Task: estimate the GGA-PBE result for a (001)-oriented LaSrI4 surface (C2/c) (6.2 Å thick film).
Answer: mean distance to the nearest neighbour 3.244 Å, distance between the film's outermost nuclei 4.464 Å and shortest distance between two atoms 3.219 Å

Task: estimate the HSE06@PBE result for the (11-20) surface of CuPt-ordered InGaP2 (R3m) (6.1 Å film).
Answer: calculated band gap 1.21 eV
Measurements on bulk Ga0.5In0.5P (CuPt-ordered, R3m) find a band gap of 1.85 eV (298 K, ordered alloy, smallest gap observed).

Task: estimate the GGA-PBE result for Mg7SiN6 (Ibam).
Answer: lattice constant a 5.490 Å, lattice constant b 10.28 Å, lattice constant c 11.49 Å, density 2.891 g/cm³, mean distance to the nearest neighbour 1.987 Å and mean distance from Si to its 4 nearest neighbours 1.763 Å

Q: What does LDA give for In replacing Pb in PbAu2Ca2 (P4/mbm) (1-in-6 replacement)?
A: The lattice constant a is 7.828 Å, the lattice constant c is 3.752 Å, the mean distance from the doped site to its 14 nearest neighbours is 3.382 Å and the change in volume per atom is -0.457 %.

Task: estimate the HSE06 result for the (10-10) surface of hexagonal-diamond Ge (P63/mmc) (3.5 Å film, hydrogen-capped).
Answer: calculated smallest direct gap 2.170 eV

Q: What does PW91 give for a (001)-oriented FeSb2 surface (Pnnm) (7.8 Å thick film) (remark: doubtful)?
A: The work function is 4.15 eV.

Task: estimate the GGA-PBE result for Zn replacing Al in AlGa2Sb3 (P3m1) (1-in-4 replacement).
Answer: substitution energy 0.44 eV

Q: What does GGA-PBE give for a (001)-oriented C54 TiGe2 surface (Fddd) (4.4 Å thick film)?
A: The surface energy is 1.33 J/m2.

Task: estimate the GGA-PBE result for a (100)-oriented Ti2GeSi3 surface (C2) (8.5 Å thick film).
Answer: mean distance to the nearest neighbour 2.557 Å, distance between the film's outermost nuclei 6.582 Å and shortest distance between two atoms 2.506 Å

Task: estimate the GGA-PBE result for a (100)-oriented Si2CGe surface (Pmn2_1) (10.1 Å thick film) (remark: doubtful: it includes the strain energy of another functional's geometry).
Answer: surface energy 0.84 J/m2

Q: What does r²SCAN give for N substituting for O in alpha-PbO2-type GeO2 (Pbcn) (1 in 16)?
A: The substitution energy is 4.21 eV.

Q: What does MACE-MPA-0 (machine-learned potential) give for the neutral Zr vacancy in ZrHf2CN2 (P-3m1) (supercell size: 24 atoms, reference: pure elements)?
A: The defect formation energy is 3.10 eV.

Task: estimate the MACE-MPA-0 (machine-learned potential) result for ReMo2O9 (P-3m1).
Answer: shear modulus (Hill average) 103.2 GPa, Young's modulus (Hill average) 262.9 GPa, elastic constant C11 327.6 GPa, elastic constant C12 100.9 GPa, elastic constant C13 154.0 GPa and elastic constant C33 266.5 GPa

Task: estimate the PET-OMat-S (machine-learned potential) result for As replacing Si (next to 3 Co, 1 Ni and 6 Si) in Ni2CoSi6 (P-3m1) (1-in-24 replacement).
Answer: substitution energy 0.95 eV

Task: estimate the r²SCAN result for the (110) surface of ScInN2 (P4/mmm) (6.8 Å film).
Answer: ionization energy 3.83 eV

Task: estimate the PET-OMat-S (machine-learned potential) result for a neutral Y vacancy in YSc2N3 (P4/mmm) (48-atom cell, from the pure elements).
Answer: defect formation energy 8.54 eV

Q: What does r²SCAN give for periclase (MgO)?
A: The volume is 9.2 Å³/atom.
When it is measured, the volume is 9.34 Å³/atom (300 K, diffraction).

Q: What does GGA-PBE give for the neutral Ba vacancy in TiSnBa2O6 (Amm2) (30-atom simulation cell)?
A: The mean outward shift of the defect site's first shell of neighbours is 0.066 Å and the largest shift of a host atom is 0.143 Å.

Q: What does HSE06 give for a (11-20)-oriented Ga3As2Sb surface (P3m1) (4.1 Å thick film)?
A: The electron affinity is 3.50 eV.

Q: What does GFN1-xTB (tight binding) give for Sb substituting for Nb in NbMoS4 (P-6m2) (under +3% of biaxial strain in the (0001) plane, 1 in 4) (remark: doubtful: it relaxed to a cell whose proportions differ from the given one's by over 8%)?
A: The density of states within about 0.4 eV of the Fermi level is 0.348 states/eV per atom.

Task: estimate the rVV10 result for a sheet of Ge2SSe (Pmc21) (2 layers) (remark: doubtful).
Answer: electron affinity 3.54 eV

Q: What does GGA-PBE give for the neutral Ti vacancy in IrTiO4 (Cmmm) (supercell size: 24 atoms, reference: pure elements)?
A: The defect formation energy is 9.22 eV.

Q: What does LDA give for a neutral Al-on-Zr antisite (8-fold site) in Al3Zr4 (Cmmm) (28-atom simulation cell)?
A: The density of states within about 0.4 eV of the Fermi level is 0.609 states/eV per atom.

Task: estimate the GGA-PBE result for a (001)-oriented Co2GeSi surface (P2_1) (13.5 Å thick film) (remark: doubtful: it includes the strain energy of another functional's geometry).
Answer: surface energy 1.78 J/m2

Q: What does GGA-PBE give for In2Ag2SeS3 (C2)?
A: The energy of formation is -0.43 eV/atom.

Q: What does r2SCAN+D3(BJ) give for In4N2PSb (P1)?
A: The density of states within about 0.4 eV of the Fermi level is 0.174 states/eV per atom.

Q: What does PET-OMat-S+D3(BJ) (machine-learned potential) give for Zn2PBr (R3m)?
A: The energy of formation is -0.42 eV/atom.

Q: What does r²SCAN give for K6MnCl8 (Fm-3m) (remark: doubtful)?
A: The hole mass (harmonic mean over directions) is 7.098 m_e.

Q: What does GGA-PBE give for a neutral Ru-on-Ir antisite (site 2 of 2) in Ir2RuTiO8 (Pmmm) (24-atom simulation cell)?
A: The density of states within about 0.4 eV of the Fermi level is 0.510 states/eV per atom, the spin polarisation near the Fermi level is -6.26 % and the largest spin moment on one atom is 0.216 μB.

Q: What does RPBE give for the (010) surface of HfSnO4 (P21/m) (6.9 Å film) (remark: doubtful: it includes the strain energy of another functional's geometry)?
A: The surface energy is 0.98 J/m2.

Q: What does GGA-PBE give for the neutral S vacancy in Co3S4 (I4_1/amd) (28-atom simulation cell)?
A: The mean outward shift of the defect site's first shell of neighbours is 0.154 Å and the largest shift of a host atom is 0.222 Å.

Q: What does GGA-PBEsol give for chalcopyrite GaLiTe2 (I-42d)?
A: The energy of formation is -0.58 eV/atom.